First-principles data

Within HSE12s+SOC, hexagonal ScTaPt<sub>4</sub>Ga<sub>2</sub> (space group #187) (at a pressure of 3 GPa) is found to have a volume of 16.3 Å³ per atom.

In experiments on NiTa2O6 (P42/mnm), the volume is 11.33 Å³/atom (diffraction). trirutile-type nickel tantalate was studied in r²SCAN, where its volume equals 11.3 Å³ per atom.

Hg3Cd2Te5 (space group R-3m) was studied in PET-OMAD-S (machine-learned potential), where its volume equals 27.0 Å³ per atom.

rhombohedral CoAgSn<sub>6</sub> (space group #148) was studied in PET-OMat-S (machine-learned potential), where its volume equals 24.8 Å³ per atom.